{"compound": "Ba2Pt", "space_group": "R-3m", "method": "r²SCAN", "lattice parameter along the a axis [Å]": 4.589, "cell length c [Å]": 22.70, "calculated density [g/cm3]": 5.652}
{"compound": "ScMgAu2", "space_group": "P4/mmm", "method": "MS-B86bl", "remark": "doubtful", "average Fermi velocity [10⁵ m/s]": 6.766}
{"compound": "B2 PdCu", "space_group": "Pm-3m", "method": "r²SCAN", "volume [Å3/atom]": 13.3, "expt.": "volume = 13.34 Å³/atom (diffraction)"}
{"compound": "hexagonal InWTiC", "space_group": "P6̄m2, hexagonal", "method": "vdW-DF3-opt2", "near-Fermi-level density of states (DOS, window half-width ≈ 0.2 eV) [states/eV per atom]": 0.500}
{"compound": "monoclinic AlRu", "space_group": "P2/m, monoclinic", "method": "r²SCAN", "near-Fermi-level density of states (DOS, window half-width ≈ 0.2 eV) [states/eV per atom]": 0.492, "intraband plasma frequency ω_p (isotropic average) [eV]": 3.631, "bulk resistivity × MFP, directional mean [10⁻¹⁶ Ω m²]": 16.16}
{"compound": "InAl4Sb5", "space_group": "Imm2", "system": "+3% biaxial strain in the (001) plane", "method": "HSE", "calculated smallest valence-to-conduction band gap at the same k-point [eV]": 1.359}
{"compound": "tetragonal AgPd₂W", "space_group": "P4/mmm, tetragonal", "system": "biaxially strained by +0.75% in the (001) plane", "method": "MACE-MPA-0 (machine-learned potential)", "remark": "without LO-TO splitting", "highest Γ-point phonon frequency [cm^-1]": 168}
{"compound": "cubic SnCo₂Mn", "space_group": "Fm3̄m, cubic", "method": "PBEsol+SOC", "near-Fermi-level density of states (DOS, window half-width ≈ 0.2 eV) [states/eV per atom]": 0.333, "maximum atom-resolved spin moment [Bohr magnetons]": 3.168, "maximum on-site orbital magnetic moment (absolute value) [Bohr magnetons]": 0.034, "expt.": "ordered moment = 3.6 μB (L2_1, for Mn)"}